Computed values

HfTiO₄ (hafnium titanate) [#7], same cell size and shape as HfZrO₄; PBE (remark: doubtful); mean electron mass: 3.45 electron masses
PbTiO₃ (lead titanate) [#38]; LDA; theoretical band gap: 2.15 eV
PbSiP₂ [#156], P = 8 GPa; LDA; lowest optical phonon at the zone centre (negative if imaginary): -31.59 cm⁻¹
WMo2N3 [Cmc21], at 10 GPa; r2SCAN; density of states within about 0.4 eV of the Fermi level: 0.433 states/eV per atom
Sb₈Te₃Se₉ [#6]; PBE+D3(BJ); volume: 27.7 Å³ per atom
Sc₂In₂GaN₅ [#160]; PBEsol; energy of formation: -0.76 eV per atom
InAlCO [#156]; PBEsol (remark: doubtful: the average over energy may be far from the value at the Fermi level itself, and can even change the other way); density of states within about 0.2 eV of the Fermi level: 0.142 states/eV per atom
HfMoO₅ [#107]; WC (remark: doubtful: it includes the strain energy of another functional's geometry); energy of formation: -2.48 eV per atom
InAl4BN6 [P3m1]; LDA; theoretical band gap: 1.25 eV
KSrCO₃F [#187], (112̄0) in-plane biaxial strain of +3%; PBE; static permittivity: 12.5
Ba₂ZrPbO₆ [#123], -1% [110] uniaxial strain; PBEsol; volume: 15.1 Å³ per atom
LiBr₂F [#123]; revTPSS; volume: 22.3 Å³ per atom
PbZnSe2 [P3m1]; PBEsol; theoretical band gap: 0.50 eV
ReSTe [#160]; PBE+D3(BJ); lattice constant a: 3.229 Å; lattice constant c: 19.62 Å; density: 9.728 g/cm³; mean distance to the nearest neighbour: 2.497 Å; shortest distance from S to its first shell of neighbours: 2.353 Å; longest distance from S to its first shell of neighbours: 2.353 Å
PbIrAs₂ [#160], P = 4 GPa; PBEsol (remark: doubtful); lattice constant c: 22.96 Å
Ge₇SiC₈ [#156], (0001) in-plane biaxial strain of -0.8%; GFN1-xTB (tight binding); density of states within about 0.4 eV of the Fermi level: 0.202 states/eV per atom; energy relative to the unstrained cell: 1.613 meV/atom; mean in-plane stress, positive in tension: -2.434 GPa
In₂AlN₃ [#36], (001) in-plane biaxial strain of +3%; PBE; energy relative to the unstrained cell: 20.62 meV/atom; mean in-plane stress, positive in tension: 7.714 GPa
MoPI [P-6m2]; r2SCAN+rVV10; density of states within about 0.2 eV of the Fermi level: 0.533 states/eV per atom; spin polarisation near the Fermi level: 46.18 %; largest spin moment on one atom: 1.725 μB
VPtTe4 [C2/m]; vdW-DF2; theoretical band gap: 0.00 eV
InBPSb [#25]; PBE; volume: 22.1 Å³ per atom
GaSb2 [Pa-3]; LDA (remark: doubtful); density of states within about 0.4 eV of the Fermi level: 0.585 states/eV per atom
BiTeCl (bismuth tellurochloride) [#186], (0001) in-plane biaxial strain of +4.5%; PBE+D3(BJ); strain normal to the (0001) plane: -6.030 %
Al3GaO6 [R-3], -2% biaxial strain in the (0001) plane; HSE06@PBE; theoretical band gap: 7.01 eV [experiment: Al3GaO6 (alloy, R-3c): band gap = 7.88 eV (film, XPS energy-loss onset)]
SrPtAs [#194], -2.4% [11̄00] uniaxial strain; PBE; mean transverse strain: 0.894 %